When rutile GeO2 (P42/mnm) is calculated with HSE, the total magnetic moment per atom is 0.0 Bohr magnetons per atom.

We ran r²SCAN+rVV10 on BaPaHfSiN₃ (No. 63) and found that its theoretical energy band gap is 0.0 eV.

When CdZn₃Te₄ (cadmium zinc telluride) (No. 121) is calculated with HSE, the theoretical lowest direct bandgap is 2.07 eV.

We ran r²SCAN on Ba₃Ag₂Sc₂O₅Te₂ (No. 139) and found that its incompressibility is 76 GPa.

When Ag₂Pt₃HfSe₆ (silver platinum hafnium selenide) (No. 164) is calculated with r²SCAN+rVV10, the total magnetic moment per atom is 0.0 Bohr magnetons per atom.

We ran r²SCAN on Ni6ZnGa5 (P-6m2) and found that its incompressibility is 143 GPa.

We ran r²SCAN+rVV10 on the Zr-Be-Bi compound Zr₃Be₄Bi₂ (No. 164) and found that its theoretical energy band gap is 0.0 eV.

We ran r²SCAN+rVV10 on BiAsO₃ (No. 2) and found that its mean atomic volume is 17 Å³ per atom.

When Pb₃O₂(OH)₂ (No. 114) is calculated with r²SCAN, the absolute CBM offset between spin channels is 0.00 eV, the splitting between the lowest and next conduction bands at the conduction band minimum is 0.09 eV, the minimum splitting between the top two valence bands near the VBM is 0.00 eV, the m_h* along the lightest direction is 1.48 m_e, the effective hole mass m_h* along the direction of largest mass is 43.2 m_e and the magnitude of the exchange splitting of the valence band edge is 0.00 eV.

We ran RPA on RPBE's orbitals, for r²SCAN's lowest face on Cu₂NiSi (copper nickel silicide) (No. 11) and found that its RPA surface energy is 1.47 J/m².

We ran r²SCAN on a (101̄2)-oriented surface of MgPt₃B₂ (magnesium platinum boride) (No. 180) and found that its surface energy per unit area is 1.4 J/m².

When a neutral vacant N site (VN) in Zr₂Re₇N₁₄ (zirconium rhenium nitride) (No. 63) (N-rich) is calculated with r²SCAN, the formation enthalpy is 0.8 eV.

When a (0001)-oriented silicon ditelluride surface (No. 164) is calculated with vdW-DF-cx, the work function φ is 4.9 eV.

When Li4Zn3S5 (P-4m2) is calculated with r²SCAN, the mean atomic volume is 17 Å³ per atom.

We ran r²SCANh on Ba₂Sr₂GeTe₂ (No. 43) and found that its theoretical energy band gap is 1.5 eV.

We ran r²SCAN+D4 on antimony oxychloride (No. 62) and found that its E_form is -1.3 eV per atom. Experiment gives SbOCl (monoclinic, P21/c) a formation enthalpy of -380.7 kJ/mol (298 K).

When Ca₂BiScO₆ (calcium bismuth scandium oxide) (No. 14) is calculated with r²SCAN, the incompressibility is 146 GPa.

We ran r²SCAN on Pa₂Ni₉P (protactinium nickel phosphide) (No. 160) and found that its incompressibility is 198 GPa.

When Mn₂TiSi (manganese titanium silicide) (No. 225) (elements: metals) is calculated with r²SCAN, the ΔE for the lowest-energy site swap of two unlike atoms is 1.26 eV.

We ran r²SCAN+rVV10 on Zr5InB8Bi (P3m1) and found that its total magnetic moment per atom is 0.0 Bohr magnetons per atom.

When Ti₂Mo₂Rh₂C₂N (No. 186) is calculated with r²SCAN, the E_form is -0.7 eV per atom.

When TaNF₂ (No. 62) is calculated with the study of doping limits (r²SCAN+rVV10, against HSE06's band edges), the p-type Fermi level limit above E_v is 2.20 eV and the E_CBM − E_pin for n-type doping is 0.08 eV.

We ran HSE on CsLiO (cesium lithium oxide) (No. 14) and found that its theoretical lowest direct bandgap is 3.95 eV.

We ran r²SCAN on La₂TbAu₂As₄ (lanthanum terbium gold arsenide) (No. 12) and found that its E_form is -1.2 eV per atom.

When lanthanum cerate (No. 227) is calculated with r²SCAN, the E_form is -3.7 eV per atom.

When Al2S3 (Cc) is calculated with r²SCAN, the crystal density is 2.28 g/cm^3 and the cohesive energy is 4.45 eV per atom. When Al2S3 (P61) is measured, the cohesive energy is 4.59 eV per atom (heats of formation). When Al2S3 (wurtzite, P63mc) is measured, the density is 2.55 g/cm³.

When anti-ThCr2Si2-type La₂BiO₂ is calculated with r²SCAN, the E_form is -2.9 eV per atom.

We ran r²SCAN on K2ThOs4Si2P2 (I4/mmm) and found that its total magnetic moment per atom is 0.0 Bohr magnetons per atom.

We ran r²SCAN on AuAl₃₆B₁₁N₄₈ (No. 1) and found that its mean atomic volume is 10 Å³ per atom.

We ran r²SCAN on a (303̄1)-oriented surface of Ru-Be compound Ru₃Be (No. 194) and found that its surface energy per unit area is 2.5 J/m².

When a (001)-oriented surface of In₅Bi₃O (indium bismuth oxide) (No. 140) is calculated with r²SCAN+rVV10, the surface energy per unit area is 0.4 J/m².

We ran r²SCAN+rVV10 on Bi₂In₄S₉ (bismuth indium sulfide) (No. 11) and found that its mean atomic volume is 23 Å³ per atom. Experimentally, it has a volume of 23.40 Å³/atom (diffraction).